[GGA-PBE] LaScO3 (space group I4/mcm): average volume per atom = 13 Å^3/atom; vs observed: LaScO3 (Pnma): volume 13.31 Å³/atom (diffraction)
[GGA-PBE] C2HfSi (space group P6_3mc): hole effective mass (harmonic mean over directions) = 1.112 mₑ
[SevenNet-l3i5+D3(BJ) (machine-learned potential)] 2H-PbI2 (space group P-3m1): average volume per atom = 42 Å^3/atom; vs observed: volume 41.79 Å³/atom (diffraction)
[r²SCAN] B1 AlN, +0.8% biaxial strain in the (111) plane: a-axis lattice constant = 4.054 Å, density ρ = 4.087 g cm⁻³, mean distance to the closest neighbouring atom = 2.027 Å, minimum first-shell distance around Al = 2.027 Å, longest Al–neighbour distance in the first coordination sphere = 2.027 Å, lattice strain perpendicular to the (111) planes = -0.109 %; vs observed: unstrained AlN (Fm-3m): a = 4.045 Å (powder); unstrained AlN (P63mc): density 3.3 g/cm³ (ceramic, AlN > 97%)
[HSE06@PBE] Ag2CO3 (space group P6_3/mmc), on the lattice of Na2CO3: computed smallest valence-to-conduction band gap at the same k-point = 1.955 eV
[PBE+D3(BJ)] ordered Cd0.5Zn0.5PS3 (space group C2), +1% biaxial strain in the (001) plane: E_strain = 1.545 meV atom⁻¹, ⟨σ∥⟩ (tension positive) = 1.348 GPa
[MS2] GeS4Sb2 (space group R-3m): DOS within ~0.2 eV of EF = 0.379 states/eV per atom
[LDA] CuBiSe2 (space group R3m): ΔHf = 0.0 eV/atom; vs observed: CuBiSe2 (phase not stated): formation enthalpy -105.9 kJ/mol (298 K, EMF)
[HSE06@PBE] Na2TeO3 (space group Pma2), -0.75% uniaxial strain along [100]: computed smallest valence-to-conduction band gap at the same k-point = 4.413 eV
[PET-OMat-S (machine-learned potential)] GaSc5N6 (space group P-6m2) (remark: without LO-TO splitting): highest Γ-point phonon frequency = 656 cm^-1
[GGA-PBEsol] InAl2GaPAs3 (space group Pm), +1.5% biaxial strain in the (001) plane, other dimensions held: conduction-band effective mass = 0.07 mₑ
[GGA-PBEsol] ordered K0.5Rb0.5CoF3 (space group Fm-3m): total magnetic moment per atom = 0.0 μ_B/atom
[PET-OMat-S (machine-learned potential)] ZrSbH3 (space group Cmcm): bulk modulus B = 74 GPa
[GGA-PBE] ordered Sn0.75Ge0.25S0.25Se1.75, 2D slab (remark: doubtful): conduction-band effective mass = 0.36 mₑ
[WC+SOC] SSeZr, 2D slab, +1.6% biaxial strain in its plane: conduction-band effective mass = 0.46 mₑ
[GGA-PBEsol] Al2Zn (space group P-3m1) (remark: without LO-TO splitting): highest Γ-point phonon frequency = 276 cm^-1
[GGA-PBE] perovskite F3FeRb (remark: not the ground state): max. atomic spin moment ms = 3.582 Bohr magnetons; vs observed: ordered moment 4.6 μB (for Fe)
[GGA-PBE] Co5Ge3Pt2Si (space group P-6m2), at 6 GPa: DOS within ~0.4 eV of EF = 0.865 states/eV per atom, degree of spin polarisation around EF = -39.22 %, max. atomic spin moment ms = 1.235 Bohr magnetons
[GGA-PBE] α-NaS (space group P-62m), +2.4% biaxial strain in the (0001) plane, other dimensions held: conduction-band effective mass = 0.38 mₑ
[GGA-PBEsol] ordered Ga0.25Sc0.75N (space group P-43m) (remark: without LO-TO splitting): highest Γ-point phonon frequency = 623 cm^-1
[SevenNet-0 (machine-learned potential)] Cd4S3SnTe2 (space group I4mm) (remark: doubtful: it relaxed to a cell whose proportions differ from the given one's by over 8%): average volume per atom = 26 Å^3/atom
[rev-vdW-DF2] ReSe4Sn (space group P2/m): average volume per atom = 23 Å^3/atom
[r²SCAN] Au2In3Pd (space group R3m): ΔHf = -0.3 eV/atom
[GGA-PBE] CaMgSi (space group Pnma), -2.25% biaxial strain in the (001) plane: computed band gap Eg = 0.0 eV; vs observed: unstrained CaMgSi (Pnma): band gap 0.26 eV (photoemission)
[GGA-PBE] Ni2Si2Y (space group I4/mmm), +1.6% uniaxial strain along [100]: DOS within ~0.2 eV of EF = 0.598 states/eV per atom
[PET-OMat-S (machine-learned potential)] HfMoN2 (space group P-3m1): Hill shear modulus = 155.2 GPa, Young's modulus (Voigt–Reuss–Hill average) = 391.5 GPa, elastic stiffness constant C11 = 411.3 GPa, elastic stiffness constant C12 = 114.3 GPa, elastic stiffness constant C13 = 237.9 GPa, elastic stiffness constant C33 = 573.9 GPa
[LDA] TaNbTe4 (space group P-6m2): DOS within ~0.2 eV of EF = 0.981 states/eV per atom
[Stillinger-Weber (force field)] ordered CdS0.5Te0.25Se0.25 (space group P1): bulk modulus B = 54 GPa
[GGA-PBEsol] MgSi8Ti11 (space group P4/m), -0.8% biaxial strain in the (001) plane: DOS within ~0.4 eV of EF = 0.752 states/eV per atom
[GGA-PBE] O4VW (space group P2_1/c): average volume per atom = 11 Å^3/atom
[GGA-PBEsol] Ga7N4P3 (space group R3m): a-axis lattice constant = 3.459 Å, lattice parameter c = 60.07 Å, density ρ = 5.099 g cm⁻³, mean distance to the closest neighbouring atom = 2.058 Å, minimum first-shell distance around P = 2.233 Å, longest P–neighbour distance in the first coordination sphere = 2.347 Å
[WC] MoRuV2 (space group Fm-3m), at 4.5 GPa: lowest q = 0 optical phonon frequency ν_opt (minus sign if imaginary) = 210.2 cm^-1